W2GeP in Cmm2 by HSE06 => calculated band gap 0.00 eV
orthorhombic BaPtAlSn₂ in No. 44 by optB88-vdW => calculated band gap 0.00 eV
rhombohedral Mg₂Cd₅S₇ in No. 160 by mTASK => calculated band gap 3.36 eV
Lu2AsBi in R-3m, +1.2% biaxial strain in the (0001) plane by HSE06 => calculated band gap 0.00 eV
tetragonal SrNbNO₂ in No. 99, strained +3% in shear between [100] and [001] by PBEsol+DMFT => calculated band gap 2.33 eV; vs experiment: unstrained SrNbNO2 (alloy, I4/mcm): band gap = 1.9 eV (optical absorption edge)
monoclinic ordered Cs₁.₅Rb₀.₅PdTe₂ in No. 5, under 1 GPa pressure by revPBE0 => calculated band gap 1.92 eV
monoclinic ordered Cd₂Sn₀.₅Si₀.₅O₄ in No. 10 by LAK => calculated band gap 1.54 eV
TaRhCoZn in I-4m2, at 5 GPa by HSE06 => calculated band gap 0.00 eV
HfPtAg in I4mm by HISS => calculated band gap 0.00 eV
monoclinic Al₇Sn₃ in No. 12 by HSE06 => calculated band gap 0.00 eV
RbHS in Cmcm, at 1.5 GPa by HSE06 => calculated band gap 4.31 eV
InGa2N3 in P3m1, +2.4% biaxial strain in the (0001) plane, other dimensions held by ωB97X => calculated band gap 6.02 eV
orthorhombic ScNbMoGa in No. 35 by PBEsol (remark: doubtful: it relaxed to a cell whose proportions differ from the given one's by over 8%) => calculated band gap 0.00 eV
cubic MgScZnNi in No. 216 by HSE06 => calculated band gap 0.00 eV
MoAs in Cmcm by HSE06 => calculated band gap 0.00 eV
tetragonal ordered Sc₀.₅In₀.₅N in No. 141, under 5 GPa pressure by mBJ => calculated band gap 2.43 eV
rhombohedral LuGaB₂O₆ in No. 148 by HSE12s => calculated band gap 7.30 eV
BeCdSe2 in Pmc21 by OFR2 => calculated band gap 1.75 eV
YZrAs in P4/nmm by optB88-vdW => calculated band gap 0.00 eV
Zn2Cd3SSe4 in Imm2 by AK13 => calculated band gap 2.30 eV
LaSeO3Cl in P21/m by HSE06 => calculated band gap 6.35 eV
orthorhombic Cu₂CdZrS₂Se₂ in No. 42 by HSE06 => calculated band gap 1.95 eV
tetragonal CdSc₂Se₄ in No. 111 by HSE06 => calculated band gap 2.74 eV
tetragonal ordered Cs₀.₅K₀.₅MgSb₀.₂₅P₀.₇₅ in No. 107 by r2SCANh => calculated band gap 2.08 eV